According to PBEsol, Y$_2$RuSi in P4/mmm (lattice fixed to that of Y$_2$RuAl) has an ab-plane electron-phonon resistivity at 300 K of 21.74 μΩ cm, a phonon-induced electrical resistivity in the c direction at 300 K of 14.25 μΩ cm, an electron-phonon coupling strength λ of 0.345 and a conduction-electron mean free path at 300 K of 8.325 nm.

According to r2SCAN, In$_5$Al$_3$N$_8$ in Cm has a volume per atom of 13.5 A^3/atom.

According to r2SCAN, Zr$_3$O$_2$S in P6$_3$/mmc has a volume per atom of 13.9 A^3/atom.

According to PET-MAD-S 1.6 (machine-learned potential), C11b Ti$_2$Pd (under biaxial strain of +1.5% in the (110) plane) has a lowest zone-center optical phonon frequency (negative if imaginary) of 150.6 cm⁻¹.

At the PBEsol level, In$_2$Al$_3$As$_5$ in R3m shows a volume per atom of 24.9 A^3/atom.

At the PET-OMat-S (machine-learned potential) level, CuZrGe in I4/mmm shows a shear modulus (VRH average) of 71.03 GPa, an isotropic Young's modulus in the Voigt–Reuss–Hill (VRH) scheme of 179.5 GPa, a C$_{11}$ of 201.7 GPa, a C$_{12}$ of 105.0 GPa, a C$_{13}$ of 70.80 GPa and a C$_{33}$ of 240.3 GPa.

At the SOGGA level, Ag$_2$Te in P2$_1$2$_1$2$_1$ shows a volume per atom of 21.6 A^3/atom. Measurements on Ag2Te (P21/c) find a volume of 22.58 Å³/atom (295 K, diffraction).

At the PBEsol level, K2NaAsBr2Cl4 in I4/mmm (remark: without LO-TO splitting) shows a highest-frequency Γ mode without LO–TO splitting of 276 cm⁻¹.

According to MACE-MPA-0 (machine-learned potential), Y$_2$CoPtB in P4/mmm (under biaxial strain of +3% in the (110) plane, other dimensions fixed) has a lowest zone-center optical phonon frequency (negative if imaginary) of -47.35 cm⁻¹.

According to r2SCAN, MoCu3 in Pmmm has a volume per atom of 12.6 A^3/atom.

At the HSE06 level, SrRhGa in P4/nmm (under biaxial strain of -0.75% in the (001) plane) shows a lowest zone-center optical phonon frequency (negative if imaginary) of 91.92 cm⁻¹.

At the GAM level, Li2CdTi6C3 in Cm shows a heat of formation of -0.08 eV/atom.

At the HSE06 level, Cd$_3$ZnSe$_2$Te$_2$ in R3m shows a volume per atom of 30.5 A^3/atom.

At the HISS level, Cu$_2$Hg$_2$Sc$_2$TeS$_5$ in P1 shows a computed minimum direct band gap of 1.972 eV.

At the HSE06 level, Co$_3$PdMn$_4$ in Im$\bar{3}$m shows a density of states within about 0.2 eV of the Fermi energy of 0.660 states/eV per atom, a spin polarization around the Fermi energy of -64.99 % and a largest single-site spin moment (m$_{max}$) of 4.136 μB.

According to r2SCAN, Ni$_3$IrCo$_4$ in C222 has a net spin moment of 1.31 μB per atom.